CsSn₂Se₅ [C2, no. 5] by r2SCAN+rVV10 => atomic volume 33 Å³/atom
InHf2NbO8 [P1] by r2SCANh => atomic volume 11 Å³/atom
Rb₂LiMnCl₆ [I4/mmm, no. 139] by r2SCAN+U+rVV10 => atomic volume 24 Å³/atom
sodium triselenide [Cmc2₁, no. 36] by r2SCAN+rVV10 => atomic volume 24 Å³/atom
Ta₆CoGe₂ [I4/mcm, no. 140] by PBE => atomic volume 17 Å³/atom
Tl₃Mg₂F₇ [I4/mmm, no. 139] by r²SCAN => atomic volume 18 Å³/atom
tetragonal rubidium hexaiodotellurate by r2SCAN+rVV10 => atomic volume 43 Å³/atom
zinc-blende AlAs [F-43m] by HSE06 => atomic volume 23 Å³/atom [measured: volume = 22.67 Å³/atom (diffraction)]
LiVO2F2 [P2/c] by r2SCAN+U => atomic volume 11 Å³/atom
δ-zirconium dihydride [Fm3̄m, no. 225] by r²SCAN => atomic volume 9 Å³/atom [measured: ZrH2 (I4/mmm): volume = 9.13 Å³/atom (diffraction)]
TiCrAs₂ [P6̄m2, no. 187] by PBEsol => atomic volume 16 Å³/atom
CsAgBr₃ [C2/m, no. 12] by r²SCAN => atomic volume 33 Å³/atom
Ta2Be3Ga [P63/mmc] by r²SCAN => atomic volume 12 Å³/atom
BaCdSiSe₄ [Ama2, no. 40] by r2SCAN+rVV10 => atomic volume 29 Å³/atom
MnWBr₅ [C222₁, no. 20] by r2SCAN+U+rVV10 => atomic volume 30 Å³/atom
Th₂SiTe₂ [P3̄m1, no. 164] by r2SCAN+rVV10 => atomic volume 35 Å³/atom
K2NiIrO6 [C2/m] by r2SCAN+U => atomic volume 15 Å³/atom
MgBeO₂ [P3₁21, no. 152] by r²SCAN => atomic volume 9 Å³/atom
LaAsO4 [I41/a] by r²SCAN => atomic volume 13 Å³/atom
Li₂Co₃TeO₈ [C2/m, no. 12] by r2SCAN+U => atomic volume 10 Å³/atom
CePt₃B [P4mm, no. 99] by r²SCAN => atomic volume 16 Å³/atom
Cs2AuScBr6 [I4/mmm] by r2SCAN+rVV10 => atomic volume 33 Å³/atom
BiRhTe [P2₁3, no. 198] by PBE => atomic volume 24 Å³/atom
LiRuWO₆ [P4̄2₁m, no. 113] by r2SCAN+U => atomic volume 11 Å³/atom
Ba₃PtC₂ [R3̄, no. 148] by HSE06 => atomic volume 36 Å³/atom
Ni₄PtO₆ [P2/m, no. 10] by r2SCAN+rVV10 => atomic volume 10 Å³/atom
NiTiIrO6 [P312] by r2SCAN+U => atomic volume 10 Å³/atom
BeGeN2 [Pna21] by r²SCAN => atomic volume 9 Å³/atom
La₈Mg₃NiMn₄O₂₄ [R3̄, no. 148] by r2SCAN+rVV10 => atomic volume 12 Å³/atom
Hg₃Au₂S₄ [I222, no. 23] by r²SCAN => atomic volume 26 Å³/atom
LiCoPdF₆ [P3̄1c, no. 163] by PBE => atomic volume 12 Å³/atom
CrTh₂VS₆ [P2₁/c, no. 14] by r²SCAN => atomic volume 21 Å³/atom